- silicon-I, Rh_i, minimum-energy configuration at every charge state: r2SCAN transition level above valence band (0/-1) 0.34 eV, pressure coefficient of the transition level's height above the valence band (0/-1) 4 meV/GPa, pressure coefficient of the transition level's depth below the conduction band (0/-1) -22 meV/GPa
- a-InGaZnO4 (cooling rate 3 K/ps), O atom (bonded to 2 In and 2 Zn; 3.66 Å from the defect) at interstitial H (charge -1; as a hydroxyl; nearest metals Zn at 2.5 Å, Zn at 2.6 Å, Ga at 2.7 Å, Zn at 2.8 Å and Ga at 3.2 Å): LAK on r2SCAN geometries (remark: such values missed their lab check; a learned potential made the glass; metals trap two of the electrons, and in HSE06 such forms are almost never as stable as charge +1; includes a lasting rearrangement of the glass) quadrupole coupling C_Q of ¹⁷O 2.87 MHz
- perovskite-type SrTiO3 in which barium replaces 3 of the strontium atoms in 8 formula units, one quasirandom supercell, relaxed to zero stress, Cm, pseudocubic axes chosen so that a ≤ b ≤ c: LDA (remark: not checked against measurements) lattice constant a 3.888 Å, lattice constant b 3.891 Å, lattice constant c 3.891 Å, volume per formula unit 58.87 Å³, mean bond angle at the anions that join octahedra 176.3 degrees
- uncovered (111) face of rhodium, C atom (bonded to 3 H and C; one of 2 alike) of intact adsorbed AlMe2(OiPr), coverage = 1.01/nm2: r2SCAN on r2SCAN+rVV10 geometries (remark: partly dissociated, with a bond stretched by over 18%; at best metastable, as a reacted form is lower) Bader charge of C (ground state) 0.06 e, Bader charge of C (with the core hole, counting its charge) -1.08 e, adsorbate's gain of Bader electrons with the core hole (which overstates the charge transfer) 0.41, range of the initial-state C 1s shifts over the like atoms (highest less lowest) 0.13 eV
- amorphous indium gallium zinc oxide with an atomic ratio of In:Ga:Zn = 1:1:2, O atom (bonded to 2 In and 2 Zn; 3.06 Å from the defect) at interstitial H (charge -1; as H on metal; nearest metals Zn at 1.7 Å, Zn at 1.7 Å, Zn at 2.7 Å, In at 2.9 Å and Zn at 3.0 Å): HSE06 on r2SCAN geometries (remark: such values missed their lab check; a learned potential made the glass; usually not the lowest form at this charge) quadrupole coupling C_Q of ¹⁷O -3.71 MHz
- reaction Mo(N(CH3)2)4(g) + 8/3 AlH3(N(CH3)3)(g) → Mo(s) + 8/3 AlH2(N(CH3)2)(g) + 8/3 N(CH3)3(g) + HN(CH3)2(g) + 1/2 H2(g) + 1/6 N2(g) + 2/3 CH4(g): ωB97M(2) with measured sublimation enthalpies (remark: the same calculation in ωB97M-V missed its lab check) reaction enthalpy at 298 K -1.09 eV
- single iridium adatom on a pseudomorphic platinum monolayer on iridium (111): r2SCAN+rVV10 (remark: functionals disagree on its spin; the added element's arrangement is assumed) distance to the nearest Pt atom (at the easiest hop's saddle) 2.47 Å, height above the clean surface's outermost atom (at the easiest hop's saddle) 1.96 Å, Bader charge (at the easiest hop's saddle) 0.09 e, magnitude of its Hirshfeld spin moment (at the easiest hop's saddle) 1.60 μB
- rutile TiO2, (001) film clamped to the lattice of RuO2, space group P42/mnm, the ideal rutile cell's axes a ≤ b, single domain at 0 K and fixed strain: LDA (remark: the same calculation in r2SCAN+rVV10 missed its lab check; undoped rutile TiO2 comes out much too soft) permittivity between fields of ±1 MV/cm (normal to the film) 190, polarization induced by 1 MV/cm (normal to the film) 16.75 μC/cm², energy density stored at 1 MV/cm (normal to the film) 7.96 J/cm³
- (10-10) 180° domain wall in wurtzite Al0.500Sc0.250Ga0.250N, zigzag inversion domain boundary (IDB*), single random configuration of 216 sites: HSE06 on r2SCAN+rVV10 geometries (remark: not checked against measurements) wall energy 200 mJ/m², mean barrier for the wall to move one step, held flat 386 mJ/m²
- amorphous Ta2N, melt-quenched, atoms at rest: r2SCAN + Kubo-Greenwood on PBEsol geometries (remark: this method missed its lab check on glasses; a learned potential made the glass) residual resistivity 214 μΩ cm
- La3Sn7 (space group Cmmm), cell edges ordered a < c < b: r2SCAN lattice constant a 4.584 Å, lattice constant b 26.851 Å, lattice constant c 4.692 Å; vs lab value: a = 4.592, b = 26.19, c = 4.681 Å (293 K, diffraction, on the paper's own axes)
- one Ag atom on free-standing monolayer 1H-TaS2 with two S vacancies, one in each face and as close as they can be: rev-vdW-DF2 (remark: the same calculation in r2SCAN+rVV10 missed its lab check) binding energy (at its deepest site, against the free atom, positive if bound) 2.88 eV, energy relative to the free atom (at the transition state for passing through) -1.21 eV, energy relative to bulk Ag (at its deepest site) -0.12 eV, energy relative to bulk Ag (at the transition state for passing through) 1.55 eV, energy relative to an adatom on the pristine sheet (at its deepest site) -0.86 eV, energy relative to an adatom on the pristine sheet (at the transition state for passing through) 0.82 eV